Computed values

crystal & space group & case & functional & remark & result & experiment \\
\hline
Al$_{4}$O$_{4}$Si & #36 & - & GGA-PBEsol & - & volume 16 Å³ per atom & - \\
CdSe$_{3}$Zn$_{2}$ & #36 & in the unit cell of Zn$_{2}$CdS$_{3}$ & HSE06@PBE & - & calculated smallest direct gap 2.564 eV & - \\
GePt$_{2}$S$_{4}$Se$_{2}$ & #156 & - & rev-vdW-DF2 & - & volume 20 Å³ per atom & - \\
CoCuO$_{4}$ & #65 & - & MACE-MPA-0 (machine-learned potential) & doubtful: the cell is unstable against strain in DFT & shear modulus (Hill average) 31.38 GPa; Young's modulus (Hill average) 88.13 GPa; Poisson's ratio (Hill average) 0.404; longitudinal speed of sound in a polycrystal 6.001 km/s; transverse speed of sound in a polycrystal 2.405 km/s; elastic Debye temperature 382.7 K & - \\
CSi$_{4}$Sn$_{3}$ & #25 & +2% equibiaxial strain in (001) & SCAN & - & density of states within about 0.2 eV of the Fermi level 0.118 states/eV per atom & - \\
BaCd$_{2}$ & #65 & in the unit cell of BaAg$_{2}$ & r²SCAN & - & density of states within about 0.2 eV of the Fermi level 0.797 states/eV per atom; mean Fermi velocity 4.768 10⁵ m/s & - \\
LaLuO$_{3}$ (lanthanum lutetium oxide) & #156 & under biaxial strain of +1.6% in the (11$\bar{2}$0) plane, other dimensions fixed & r²SCAN & - & electron effective mass 1.12 electron masses & - \\
InLaSe$_{3}$ & #160 & - & HSE06+D3(BJ) & - & calculated smallest direct gap 1.303 eV & - \\
AuAl8 & I4/mmm & +1.5% biaxial strain in the (100) plane & EAM (force field) & - & energy relative to the unstrained cell 2.236 meV/atom; mean in-plane stress, positive in tension 1.324 GPa & - \\
NiP$_{2}$Si & #115 & +1% equibiaxial strain in (001) & GGA-PBEsol & - & volume 17 Å³ per atom & - \\
Sr3Cu2Zn2As4 & P-3m1 & - & HSE06 & - & calculated smallest direct gap 0.565 eV & - \\
S$_{2}$Sn$_{3}$Te$_{4}$ & #156 & - & r2SCAN+D3(BJ) & - & density of states within about 0.2 eV of the Fermi level 0.211 states/eV per atom & - \\
MnFe3Te4 & P-42m & - & AM05 & doubtful: it includes the strain energy of another functional's geometry & formation energy 0.1 eV per atom & - \\
Ge$_{3}$Se$_{5}$Sn$_{3}$Te & #99 & -1.6% equibiaxial strain in (001) & HSE06 & - & lattice constant a 4.103 Å; lattice constant c 18.00 Å; density 6.008 g/cm³; mean distance to the nearest neighbour 2.735 Å; shortest distance from Te to its first shell of neighbours 2.832 Å; longest distance from Te to its first shell of neighbours 3.286 Å & - \\
ScAlO$_{3}$ (scandium aluminate) & #11 & - & GAM & without LO-TO splitting & highest zone-center phonon 772 cm⁻¹ & - \\
Mo$_{2}$NiRh & #123 & - & GGA-PBEsol & - & volume 14 Å³ per atom & - \\
CuInMg$_{2}$S$_{4}$ & #121 & - & HSE06 & - & volume 22 Å³ per atom & - \\
pyrochlore calcium pyrotantalate & - & uniaxial [111] strain of -1.6% & GGA-PBEsol & - & volume 13 Å³ per atom & unstrained Ca2Ta2O7 (Fd-3m): volume = 12.67 Å³/atom (diffraction) \\
Pd$_{2}$PtV$_{3}$ & #123 & uniaxial [110] strain of +2.4%, laterally clamped & mBEEF & doubtful: the reference from which the result counts may be unsound & energy relative to the unstrained cell 3.548 meV/atom; uniaxial stress, positive in tension 6.478 GPa & - \\
Ag2Al2STe3 & P1 & P1 order with 50% unlike pairs & HSE06 & - & lattice constant a 6.295 Å; lattice constant b 6.176 Å; lattice constant c 7.219 Å; density 5.034 g/cm³; mean distance to the nearest neighbour 2.493 Å & - \\
AlAu$_{5}$P & #123 & - & PET-OMat-S (machine-learned potential) & without LO-TO splitting & highest zone-center phonon 207 cm⁻¹ & - \\
K2NaZrOF5 & I4mm & - & SevenNet-l3i5 (machine-learned potential) & without LO-TO splitting & highest zone-center phonon 791 cm⁻¹ & - \\
As$_{4}$Be$_{2}$GeSi & #82 & - & HSE06 & doubtful: it includes the strain energy of another functional's geometry & formation energy -0.3 eV per atom & - \\
CrWB4 & P6/mmm & - & r²SCAN & doubtful & volume 8 Å³ per atom & - \\